Compound & Space group & Case & measured & Functional & Remark & Ionization potential [eV] \\
\hline
(11$\bar{2}$0) BaAlSiH surface & P3m1 & 8.6 Å slab & - & GGA-PBE & - & 3.79 \\
beta-GaSe & P63/mmc & sheet, 4 layers & GaSe (P-6m2): ionisation energy = 5.4 eV (ultraviolet photoemission in ultrahigh vacuum) & PBE+rVV10L & - & 5.25 \\
(11$\bar{2}$0) wurtzite InSb surface & - & 6.9 Å slab & InSb (F-43m): ionisation energy = 4.77 eV (photothreshold) & LDA & - & 5.01 \\
PbSnO2 & Pmma & sheet, 2 layers & - & r²SCAN+rVV10 & - & 4.41 \\
(001) monoclinic ZrO$_2$ surface & - & 8.0 Å slab & - & GGA-PBE & - & 7.11 \\
(0001) InGaO$_3$ surface & R$\bar{3}$ & 14.0 Å slab & - & PBE+D3 & - & 5.99 \\
(100) θ-Al$_2$O$_3$ surface & C2/m & 17.4 Å slab & - & HSE & - & 8.13 \\
(110) HfSiO$_4$ surface & F$\bar{4}$3m & 5.8 Å slab & - & GGA-PBE & - & 5.33 \\
CdZn3O4 & P3m1 & (11-20) surface, 8.4 Å film & - & PBEsol+D3 & - & 5.66 \\
ordered WS$_{1.5}$Se$_{0.5}$ & Cm & 2D sheet, 2-layer stack & - & HSE06@PBE & doubtful & 5.73 \\
ordered Sn$_{0.5}$Ge$_{0.5}$Sb$_2$Se$_4$ & - & 2D sheet & - & r²SCAN & doubtful & 5.59 \\
(010) ZnSiPAs surface & Cc & 3.9 Å slab & - & r²SCAN & - & 5.84 \\
(010) brookite TiO$_2$ surface & Pbca & 9.2 Å slab & TiO2 (phase not stated): ionisation energy = 7.3 eV & r²SCAN & - & 8.28 \\
CrSiTe$_3$ & R$\bar{3}$ & 2D sheet, 2-layer stack & - & GGA-PBE & - & 4.91 \\
Cd2Zn2S3Te & P3m1 & (11-20) surface, 6.1 Å film & - & r²SCAN & - & 5.78 \\
(100) ordered Cd$_{0.2}$Zn$_{0.8}$Se surface & I$\bar{4}$m2 & 6.1 Å slab & - & GGA-PBEsol & - & 5.53 \\
(010) In$_3$Ga$_3$Sb$_2$As$_4$ surface & Cm & 12.8 Å slab & - & PBEsol0 & - & 5.27 \\
BiSbTe$_3$ & - & neutral antisite bismuth on the antimony sublattice in a sheet, cell size N$_{atoms}$ = 20 & - & LDA & - & 5.34 \\
HfSn$_3$S$_8$ & - & 2D sheet & - & GGA-PBEsol & - & 6.55 \\
BAlAsBi & R3m & (11-20) surface, 5.9 Å film & - & HSE06@PBE & doubtful: the step to a band edge, which was taken from another method's bands, may not hold here & 4.66 \\
LuF3 & P-3m1 & (11-20) surface, 3.9 Å film & - & r²SCAN & - & 9.19 \\
Bi$_3$SbS$_2$Te$_4$ & Cm & 2D sheet, 1L nanosheet & - & rVV10 & doubtful & 5.35 \\
Lu2Si2O7 & C2/m & (110) surface, 5.3 Å film & - & GGA-PBE & - & 6.40 \\
CsNa$_2$BO$_3$ & - & thin (100)-oriented layer, around 9 Å in thickness & - & RPBE & - & 3.81 \\
Bi$_3$SbS$_6$ & - & neutral sulfur-site vacancy (site 3 of 6) in a sheet, cell size N$_{atoms}$ = 30 & - & PBE0@PBE & doubtful & 5.82 \\
rock-salt BaS & Fm-3m & (001) surface, 19.3 Å film & BaS (cubic, Fm-3m): ionisation energy = 4.9 eV (298 K, photoelectric threshold) & HSE06@PBE & - & 4.91 \\
(0001) phenacite-type Ge$_3$N$_4$ surface & - & 6.2 Å slab & - & GGA-PBE & - & 6.22 \\
Hg2GeO4 & Fddd & sheet, 1 layer & - & PBE+D3(BJ) & - & 6.84 \\
PbS & - & (110) film, about 8 Å thick, with Zn for the outermost Pb & - & rev-vdW-DF2 & - & 5.76 \\
(10$\bar{1}$0) Ga$_3$AlIn$_2$N$_6$ surface & P31m & 14.8 Å slab & - & RPBE & - & 5.27 \\
Sb$_3$GaSe$_4$Te$_2$ & Cm & 2D sheet, 2-layer stack & - & r²SCAN & doubtful & 4.79 \\
(0001) hexagonal diamond Si surface & - & H-passivated thin film, t = 19.1 Å & - & SCAN & - & 4.70 \\